[DFT (r2SCAN)] LiInAlP2 (R-3m): computed least direct gap = 1.71 eV
[hybrid DFT (HSE06)] AlBiSCl₄ (I4̄): computed least direct gap = 3.78 eV
[hybrid DFT (HSE06)] wurtzite-derived Mg₂SbN₃: computed least direct gap = 2.73 eV
[hybrid DFT (HSE06)] In₂HgSe₄ (Pc): computed least direct gap = 1.48 eV; vs experiment: In2HgSe4 (I-4): band gap 1.45 eV
[hybrid DFT (HSE06)] RuPo₂ (Pnnm): computed least direct gap = 0.97 eV
[hybrid DFT (HSE06)] Bi₂Ag₃K₃ (R3̄m): computed least direct gap = 1.49 eV
[hybrid DFT (HSE06)] matlockite (PbClF) (P4/nmm): computed least direct gap = 4.57 eV; vs experiment: optical gap 4.59 eV (single crystal, transmission edge)
[hybrid DFT (HSE06)] Ga₂CuAgO₄ (R3̄m): computed least direct gap = 3.04 eV
[hybrid DFT (HSE06)] SnSe (P21/m): computed least direct gap = 0.78 eV; vs experiment: SnSe (orthorhombic layered Pmcn, Pnma): smallest direct gap 1.05 eV (300 K, polarised white-light reflection/transmission)
[hybrid DFT (HSE06)] SrRbAs (Pnma): computed least direct gap = 1.89 eV
[hybrid DFT (HSE06)] NdPb₂NaS₄ (Cmmm) (remark: 4f levels left out): computed least direct gap = 1.47 eV
[hybrid DFT (HSE06)] Na₃HTe (Pm3̄m): computed least direct gap = 3.74 eV